{"formula": "BaHfO6SnSr", "sg": "F-43m, cubic", "xc": "r2SCAN", "average volume per atom [Å3/atom]": 14}
{"formula": "As2Ga2InP", "sg": "P3m1, trigonal", "case": "[1-100] axis strained uniaxially by -2.4%", "xc": "CHGNet 0.3.0 (machine-learned potential)", "E(ε) − E(0) [meV per atom]": 1.587, "σ (uniaxial, tension positive) [GPa]": -0.843}
{"formula": "S4SnTi", "sg": "Pc, monoclinic", "case": "+2.4% biaxial strain parallel to (001), zero out-of-plane strain", "xc": "HSE06", "remark": "doubtful: the k-points may have missed a band edge, or a crossing of bands", "calculated direct band gap [eV]": 1.096}
{"formula": "Al2AsP", "sg": "R3m, rhombohedral", "xc": "GFN1-xTB (tight binding)", "remark": "without LO-TO splitting", "highest Γ-point phonon frequency [1/cm]": 393}
{"formula": "GaN4Y3", "sg": "P-43m, cubic", "xc": "r2SCAN", "E_f [eV atom⁻¹]": -1.3}
{"formula": "HgSeTe7Zn7", "sg": "Pm, monoclinic", "case": "[001] axis strained uniaxially by +2%", "xc": "r2SCAN", "average volume per atom [Å3/atom]": 29}
{"formula": "anatase titanium dioxide", "sg": "I41/amd, tetragonal", "xc": "LDA", "average volume per atom [Å3/atom]": 11, "lab value": "volume 11.17 Å³/atom (diffraction)"}
{"formula": "baddeleyite-type hafnium oxide", "xc": "PBE", "calculated direct band gap [eV]": 4.257, "lab value": "smallest direct gap 5.61 eV (monoclinic, powder, 300 K, diffuse reflectance)"}
{"formula": "Cu2InO4Sc", "sg": "P-3m1, trigonal", "xc": "PBE+U+D3(BJ)-ATM", "minimum optical phonon frequency ω_min at the Γ point (imaginary modes negative) [1/cm]": 37.93}
{"formula": "AlGa3In2N6", "sg": "Cm, monoclinic", "case": "(001)-plane biaxial strain: +1.5%", "xc": "HSE06@PBE", "calculated band gap Eg [eV]": 2.1}
{"formula": "BrCl2Cs3", "sg": "Immm, orthorhombic", "xc": "WC", "average volume per atom [Å3/atom]": 43}
{"formula": "Mg2AsI", "sg": "R3m", "case": "-3% biaxial strain in the (0001) plane", "xc": "LDA", "minimum optical phonon frequency ω_min at the Γ point (imaginary modes negative) [1/cm]": 30.69}
{"formula": "TiMo7", "sg": "P2/m", "case": "+3.6% shear strain between [100] and [010]", "xc": "PBE", "calculated band gap Eg [eV]": 0.0}
{"formula": "HfN2Zr", "sg": "P-6m2, hexagonal", "case": "+1% strain along the [1-100] axis, no transverse cell relaxation", "xc": "PBE", "remark": "doubtful", "mean magnitude of the group velocity on the Fermi surface [10⁵ m/s]": 4.573}
{"formula": "HfTiO4", "sg": "Pmc21", "xc": "AM05", "calculated direct band gap [eV]": 2.958}
{"formula": "cubic perovskite potassium manganese fluoride", "sg": "Pm-3m, cubic", "case": "(001)-plane biaxial strain: -2%", "xc": "PBEsol", "density ρ [g/cm^3]": 3.517, "average nearest-neighbor distance [Å]": 2.234, "shortest K–neighbor distance in the first coordination shell [Å]": 2.898, "distance from K to its farthest first-shell neighbor [Å]": 2.950, "perpendicular strain ε⊥ along the (001) normal [%]": 1.497, "lab value": "unstrained KMnF3 (perovskite, Pm-3m): density 3.409 g/cm³ (single crystal, 298 K, X-ray density)"}
{"formula": "Ti4Mo2CN", "sg": "P-3m1", "case": "at 4 GPa", "xc": "PET-MAD-S 1.6 (machine-learned potential)", "average volume per atom [Å3/atom]": 13}
{"formula": "AuBa2GaH8", "sg": "P4mm, tetragonal", "xc": "PET-MAD-S 1.6 (machine-learned potential)", "remark": "doubtful: it includes the strain energy of another functional's geometry", "E_f [eV atom⁻¹]": -0.2}
{"formula": "PtNiSi2", "sg": "Pmn21", "case": "+2.4% uniaxial strain along [100]", "xc": "PBEsol", "distance from Si to its farthest first-shell neighbor [Å]": 2.769, "average lateral strain [%]": -0.888}
{"formula": "B2InN3", "sg": "P63/mcm, hexagonal", "xc": "LDA", "calculated direct band gap [eV]": 2.270}
{"formula": "Li2TaVO6", "sg": "R-3", "case": "on the lattice of Li2TaPO6", "xc": "PBE", "me* [m_e]": 0.66}
{"formula": "Cu2La", "sg": "P6/mmm, hexagonal", "xc": "PBEsol", "ρλ figure of merit for basal-plane transport [10⁻¹⁶ Ω m²]": 9.554, "(ρλ)_c [10⁻¹⁶ Ω m²]": 15.82}
{"formula": "BaTi3O6", "sg": "P4/mmm", "xc": "PBEsol", "density of states within about 0.2 eV of the Fermi energy [states/eV per atom]": 0.425, "spin polarization ratio near the Fermi energy [%]": 61.61, "highest spin moment of any atom [Bohr magnetons]": 1.372}
{"formula": "Cd3Sb2", "sg": "Pn-3m, cubic", "xc": "PET-OMat-S (machine-learned potential)", "remark": "without LO-TO splitting", "highest Γ-point phonon frequency [1/cm]": 122}
{"formula": "AlAs2In3P2", "sg": "Pmm2, orthorhombic", "case": "(001)-plane biaxial strain: +1.5%", "xc": "PBE", "cell parameter a [Å]": 4.261, "unit-cell edge length b [Å]": 4.276, "lattice constant c [Å]": 11.74, "density ρ [g/cm^3]": 4.529, "average nearest-neighbor distance [Å]": 2.559, "shortest In–neighbor distance in the first coordination shell [Å]": 2.592}
{"formula": "Co4GeMn2Sb", "sg": "R-3m, rhombohedral", "case": "-3% biaxial strain parallel to (0001), zero out-of-plane strain", "xc": "PBE", "net magnetic moment μ [μB per atom]": 1.3}
{"formula": "MoS4W", "sg": "C2/m, monoclinic", "case": "(100)-plane biaxial strain: +1%", "xc": "GFN1-xTB (tight binding)", "me* [m_e]": 0.76}
{"formula": "Li2O6SbTa", "sg": "P4/m, tetragonal", "xc": "PBEsol", "calculated direct band gap [eV]": 2.356}
{"formula": "O2SnZn", "sg": "P4mm, tetragonal", "case": "pressurized to 3 GPa", "xc": "rVV10", "me* [m_e]": 0.49}
{"formula": "Ge2NiPd", "sg": "Pmn21, orthorhombic", "xc": "PBE", "density of states within about 0.2 eV of the Fermi energy [states/eV per atom]": 0.283}
{"formula": "SnIn2Te4", "sg": "I-4m2", "xc": "r2SCAN", "E_f [eV atom⁻¹]": -0.3}
{"formula": "BNb4PTe2", "sg": "P-3m1, trigonal", "case": "(0001)-plane biaxial strain: +1.5%", "xc": "PBE", "cell parameter a [Å]": 3.662, "lattice constant c [Å]": 12.64, "density ρ [g/cm^3]": 7.562, "average nearest-neighbor distance [Å]": 2.528, "shortest P–neighbor distance in the first coordination shell [Å]": 2.436, "distance from P to its farthest first-shell neighbor [Å]": 2.436}